compound	symmetry	case	functional	remark	result	observed
Al2NiPt	P4/mmm	ordering with P4/mmm symmetry, 33% of pairs unlike	GGA-PBEsol	-	mean density of states in a window of roughly ±0.4 eV centred on EF 0.415 states/eV per atom	-
V5S8	C2/m	+1.5% equibiaxial strain in (100), other strain components zero	GGA-PBEsol	-	mean density of states in a window of roughly ±0.4 eV centred on EF 0.712 states/eV per atom; spin polarization near the Fermi level 17.85 %; largest single-site spin moment (m_max) 1.434 μ_B; strain energy per atom 4.274 meV/atom; mean in-plane normal stress in the tension-positive convention 3.127 GPa	unstrained V5S8 (C2/m): ordered moment 1.5 μB (for V, neutron diffraction)
AgCu2La8	C2/m	biaxial ε∥ = -0.8%, (010) plane	r²SCAN	-	mean density of states in a window of roughly ±0.4 eV centred on EF 1.000 states/eV per atom; strain energy per atom 0.844 meV/atom; mean in-plane normal stress in the tension-positive convention -0.489 GPa	-
ZnPt2Fe	Pmmm	up-up-down spin configuration	optPBE-vdW	-	mean density of states in a window of roughly ±0.4 eV centred on EF 0.845 states/eV per atom; spin polarization near the Fermi level -8.34 %; largest single-site spin moment (m_max) 3.064 μ_B; energy relative to the FM-initialized state 95.35 meV per Fe atom	-
Cu21Ir2Ni	P2/m	-	HSE	-	mean density of states in a window of roughly ±0.4 eV centred on EF 0.352 states/eV per atom	-
NbP6O12	R-3	-	LDA	-	mean density of states in a window of roughly ±0.4 eV centred on EF 0.273 states/eV per atom	-
WVSi4C6	P3m1	-	GGA-PBEsol	-	mean density of states in a window of roughly ±0.4 eV centred on EF 0.344 states/eV per atom	-
Hf2Nb2WC5	R3m	at 3 GPa	r²SCAN	-	mean density of states in a window of roughly ±0.4 eV centred on EF 0.274 states/eV per atom	-
Pd7Ta6	R-3m	same cell size and shape as Ta6Ni7	GGA-PBEsol	-	mean density of states in a window of roughly ±0.4 eV centred on EF 0.770 states/eV per atom; Hill-averaged shear modulus GH 162.6 GPa; Young's modulus (Voigt–Reuss–Hill average) 438.4 GPa; elastic constant C11 789.1 GPa; elastic constant C12 369.9 GPa; elastic constant C13 317.9 GPa	-
VMn3Te8	R-3m	-	vdW-DF-C09	-	mean density of states in a window of roughly ±0.4 eV centred on EF 0.578 states/eV per atom; spin polarization near the Fermi level 23.57 %; largest single-site spin moment (m_max) 3.061 μ_B	-
AlY3	Pm-3m	-	PBEsol+U	-	mean density of states in a window of roughly ±0.4 eV centred on EF 1.082 states/eV per atom	-
CuInSbS4	Imma	-	PBEsol+D3(BJ)	-	mean density of states in a window of roughly ±0.4 eV centred on EF 0.304 states/eV per atom	-
RuZr2Hf3N6	P3m1	-	r²SCAN	-	mean density of states in a window of roughly ±0.4 eV centred on EF 0.302 states/eV per atom	-
InPdCoHf	F-43m	-	LDA	-	mean density of states in a window of roughly ±0.4 eV centred on EF 0.737 states/eV per atom	-
Ni4YB	P6/mmm	biaxial ε∥ = -0.5%, (0001) plane	r²SCAN	-	mean density of states in a window of roughly ±0.4 eV centred on EF 0.552 states/eV per atom; strain energy per atom 0.663 meV/atom; mean in-plane normal stress in the tension-positive convention -1.558 GPa	-
Zn4CuIr3	Fmmm	-	r²SCAN	-	mean density of states in a window of roughly ±0.4 eV centred on EF 0.395 states/eV per atom	-
NbZrC2	P-3m1	-	r2SCAN+SOC	-	mean density of states in a window of roughly ±0.4 eV centred on EF 0.265 states/eV per atom	-
ZrHfSc6Mg4	I4/mmm	biaxial ε∥ = -1%, (001) plane	r²SCAN	-	mean density of states in a window of roughly ±0.4 eV centred on EF 1.005 states/eV per atom; strain energy per atom 0.837 meV/atom; mean in-plane normal stress in the tension-positive convention -0.546 GPa	-
Al3Cu8CoTi4	P4/mmm	P = 8 GPa	r2SCAN+rVV10	-	mean density of states in a window of roughly ±0.4 eV centred on EF 0.534 states/eV per atom; spin polarization near the Fermi level 3.43 %; largest single-site spin moment (m_max) 1.745 μ_B	-
FeY2C	Immm	non-spin-polarized	AM05	-	mean density of states in a window of roughly ±0.4 eV centred on EF 0.912 states/eV per atom; E − EFM (reference started ferromagnetic) 19.33 meV per Fe atom	-
Ir3RuO8	Immm	-3% equibiaxial strain in (100), other strain components zero	vdW-DF	-	mean density of states in a window of roughly ±0.4 eV centred on EF 0.471 states/eV per atom; strain energy per atom 35.52 meV/atom; mean in-plane normal stress in the tension-positive convention -18.29 GPa	-
AlGa5N2Sb4	P3m1	same cell size and shape as Ga5AlN2As4	TASK	-	mean density of states in a window of roughly ±0.4 eV centred on EF 0.113 states/eV per atom	-
LaY2ScP4	P2/m	-	vdW-DF-cx	-	mean density of states in a window of roughly ±0.4 eV centred on EF 0.145 states/eV per atom	-
SnGa5Sr5	P-6m2	-	vdW-DF	-	mean density of states in a window of roughly ±0.4 eV centred on EF 0.365 states/eV per atom	-
Ta5Zr3Si8	Pm	-	r²SCAN	-	mean density of states in a window of roughly ±0.4 eV centred on EF 0.442 states/eV per atom	-
Co8InSiAl6	Fmmm	-	optPBE-vdW	-	mean density of states in a window of roughly ±0.4 eV centred on EF 0.564 states/eV per atom; spin polarization near the Fermi level 13.40 %; largest single-site spin moment (m_max) 0.249 μ_B	-
Mo5Ge3	I4/mcm	under uniaxial strain of -0.75% in the [110] direction	HSE	-	mean density of states in a window of roughly ±0.4 eV centred on EF 0.497 states/eV per atom	-
Ru3Pd3Al5Sn	Cmm2	-0.5% biaxial strain in the (001) plane	GGA-PBEsol	-	mean density of states in a window of roughly ±0.4 eV centred on EF 0.261 states/eV per atom; strain energy per atom 0.735 meV/atom; mean in-plane normal stress in the tension-positive convention -1.623 GPa	-
Ta3O8	Pmma	under uniaxial strain of +0.75% in the [010] direction	HSE	-	mean density of states in a window of roughly ±0.4 eV centred on EF 0.322 states/eV per atom; strain energy per atom 1.487 meV/atom; uniaxial tensile stress (negative in compression) 4.592 GPa	-
Cd6Sn2Se6TeS	Imm2	-	BLYP	-	mean density of states in a window of roughly ±0.4 eV centred on EF 0.151 states/eV per atom	-
Sr2PdPt5Al4	Cmmm	-	GGA-PBEsol	doubtful	mean density of states in a window of roughly ±0.4 eV centred on EF 0.263 states/eV per atom	-
FeTlZn3O6	R3m	-	LDA	-	mean density of states in a window of roughly ±0.4 eV centred on EF 0.281 states/eV per atom; spin polarization near the Fermi level -71.73 %; largest single-site spin moment (m_max) 2.431 μ_B	-